Pb3ZrHf2O9 (space group Cmm2) by MACE-MPA-0 (machine-learned potential) -> lowest optical phonon at the zone centre (negative if imaginary) -59.93 cm⁻¹
SrCaTa2O6 (space group P4/mmm) by DFT (PBE) -> lowest optical phonon at the zone centre (negative if imaginary) -79.10 cm⁻¹
plattnerite (PbO2), -3% [001] uniaxial strain by DFT (PBE) (remark: doubtful) -> lowest optical phonon at the zone centre (negative if imaginary) -27.29 cm⁻¹
LaCuOS (space group P4/nmm), -1% (001) biaxial strain by DFT (PBEsol) -> lowest optical phonon at the zone centre (negative if imaginary) 69.89 cm⁻¹, mean electronic relative permittivity 7.681, long-wavelength refractive index (mean over directions) 2.772
Ba3ZrHf2O9 (space group P-3m1) by DFT (PBEsol) -> lowest optical phonon at the zone centre (negative if imaginary) 84.52 cm⁻¹
Na2TaNbO6 (space group R-3) by MACE-MPA-0+D3(BJ) (machine-learned potential) -> lowest optical phonon at the zone centre (negative if imaginary) -108.7 cm⁻¹
Ce2Ru3Pt3B4 (space group P6/mmm) by PET-OMat-S (machine-learned potential) -> lowest optical phonon at the zone centre (negative if imaginary) 61.81 cm⁻¹
ScGaN2 (space group R-3m) by rev-vdW-DF2 -> lowest optical phonon at the zone centre (negative if imaginary) 132.2 cm⁻¹
SnSiO4 (space group I-4) by DFT (PBE) -> lowest optical phonon at the zone centre (negative if imaginary) 116.5 cm⁻¹, mean electronic relative permittivity 2.613, long-wavelength refractive index (mean over directions) 1.616, birefringence (extraordinary less ordinary index) 0.022
wurtzite GaAs, biaxially strained by +2% in the (10-10) plane, cell otherwise fixed by DFT (PBEsol) -> lowest optical phonon at the zone centre (negative if imaginary) 57.39 cm⁻¹
ZnB4In (space group Pmmm) by SevenNet-0 (machine-learned potential) (remark: doubtful: it relaxed to a cell whose proportions differ from the given one's by over 8%) -> lowest optical phonon at the zone centre (negative if imaginary) -109.2 cm⁻¹
InAl3O6 (space group Pm) by MACE-MPA-0 (machine-learned potential) -> lowest optical phonon at the zone centre (negative if imaginary) 90.66 cm⁻¹
Na2SiO3 (space group Cmc21), -1% (010) biaxial strain by DFT (PBEsol) -> lowest optical phonon at the zone centre (negative if imaginary) 135.4 cm⁻¹, mean electronic relative permittivity 2.458, long-wavelength refractive index (mean over directions) 1.568; vs observed: unstrained Na2SiO3 (Cmc21): refractive index 1.52 (at 589 nm)
HfMoN2 (space group P-6m2) by DFT (PBE) -> lowest optical phonon at the zone centre (negative if imaginary) 83.12 cm⁻¹
In3AsSb2 (space group Imm2) by DFT (PBEsol) -> lowest optical phonon at the zone centre (negative if imaginary) 39.27 cm⁻¹
Ru6AgNi (space group P-6m2) by MACE-MPA-0 (machine-learned potential) -> lowest optical phonon at the zone centre (negative if imaginary) 72.15 cm⁻¹
Pb7SSe3Te3 (space group Cm) by PET-OMAD-S (machine-learned potential) -> lowest optical phonon at the zone centre (negative if imaginary) -57.53 cm⁻¹
cinnabar-type HgTe, -1% (0001) biaxial strain by DFT (PBE) -> lowest optical phonon at the zone centre (negative if imaginary) 16.88 cm⁻¹
cristobalite-like BPO4, -1% (001) biaxial strain by DFT (PBE) -> lowest optical phonon at the zone centre (negative if imaginary) 222.9 cm⁻¹, mean electronic relative permittivity 2.609, long-wavelength refractive index (mean over directions) 1.615, birefringence (extraordinary less ordinary index) 0.011; vs observed: unstrained BPO4 (I-4): size of the birefringence 0.0056 (at 589 nm); unstrained BPO4 (high-cristobalite type, I-4): refractive index 1.597 (at 589 nm, mean index); unstrained BPO4 (tetragonal I-4): electronic permittivity 2.7 (single crystal, in the basal plane, 300 K, FTIR reflectivity)
WMo (space group Cmmm), -0.75% (010) biaxial strain by PET-OMAD-S (machine-learned potential) -> lowest optical phonon at the zone centre (negative if imaginary) 158.7 cm⁻¹
ZrGeO4 (space group Pmn21) by DFT (PBE) -> lowest optical phonon at the zone centre (negative if imaginary) 110.7 cm⁻¹, mean electronic relative permittivity 4.995, long-wavelength refractive index (mean over directions) 2.235
TaCrN2 (space group P-3m1) by SevenNet-l3i5 (machine-learned potential) -> lowest optical phonon at the zone centre (negative if imaginary) 108.5 cm⁻¹
AlBNAs (space group R3m), -1.5% (0001) biaxial strain by DFT (PBE) -> lowest optical phonon at the zone centre (negative if imaginary) 157.1 cm⁻¹
Nb3WPd4Si4 (space group Pm) by MACE-MPA-0 (machine-learned potential) -> lowest optical phonon at the zone centre (negative if imaginary) 79.62 cm⁻¹